{"compound": "wurtzite InAs", "space_group": "No. 186", "experimental value": "InAs (F-43m): volume 27.79 Å³/atom (diffraction)", "method": "r2SCAN+rVV10", "mean atomic volume [Å^3/atom]": 28.2}
{"compound": "MnFePd₆", "space_group": "No. 225", "system": "ε_biax = -1.5% in the (001) plane", "method": "CHGNet 0.3.0 (machine-learned potential)", "mean atomic volume [Å^3/atom]": 14.8}
{"compound": "Sn₂GeS₃", "space_group": "No. 164", "method": "PET-OMAD-S (machine-learned potential)", "mean atomic volume [Å^3/atom]": 22.0}
{"compound": "LuCo₆Ge₆", "space_group": "No. 191", "method": "r2SCAN", "mean atomic volume [Å^3/atom]": 13.1}
{"compound": "GeSi3C3Sn", "space_group": "P3m1", "system": "at 1.5 GPa", "method": "rev-vdW-DF2", "mean atomic volume [Å^3/atom]": 14.0}
{"compound": "Bi₂FeAlO₆", "space_group": "No. 146", "method": "r2SCAN", "remark": "not the ground state", "mean atomic volume [Å^3/atom]": 11.8}
{"compound": "WZ AlAs", "system": "uniaxial strain ε = -3.6% along [112̄0]", "experimental value": "unstrained AlAs (F-43m): volume 22.67 Å³/atom (diffraction)", "method": "PET-MAD-S 1.6 (machine-learned potential)", "mean atomic volume [Å^3/atom]": 22.5}
{"compound": "W3Mo3B2P2", "space_group": "Amm2", "system": "+2% biaxial strain in the (001) plane", "method": "PBE", "mean atomic volume [Å^3/atom]": 13.4}
{"compound": "Ni₂AlAs", "space_group": "No. 31", "system": "ε_biax = -0.8% in the (001) plane", "method": "PET-OMAD-S (machine-learned potential)", "mean atomic volume [Å^3/atom]": 13.0}
{"compound": "Cd₂ZnCl₆", "space_group": "No. 12", "system": "ε_biax = -0.8% in the (010) plane", "method": "PET-MAD-S 1.6+D3(BJ) (machine-learned potential)", "mean atomic volume [Å^3/atom]": 23.2}
{"compound": "GeSi₅N₈", "space_group": "No. 6", "system": "uniaxial strain ε = +3% along [010]", "method": "PET-OMAD-S (machine-learned potential)", "mean atomic volume [Å^3/atom]": 11.0}
{"compound": "Ga₂Al₂NAs₃", "space_group": "No. 8", "method": "GFN1-xTB (tight binding)", "mean atomic volume [Å^3/atom]": 19.8}
{"compound": "In3P2As", "space_group": "Cm", "system": "Cm order with 44% unlike pairs", "method": "GFN1-xTB (tight binding)", "mean atomic volume [Å^3/atom]": 27.0}
{"compound": "TlPb2", "space_group": "P6/mmm", "method": "revPBE", "mean atomic volume [Å^3/atom]": 33.0}
{"compound": "Ba2GaFeO4F2", "space_group": "I4/mmm", "method": "LDA", "mean atomic volume [Å^3/atom]": 12.5}
{"compound": "RhO2", "space_group": "I41/amd", "method": "MACE-MPA-0 (machine-learned potential)", "mean atomic volume [Å^3/atom]": 12.6}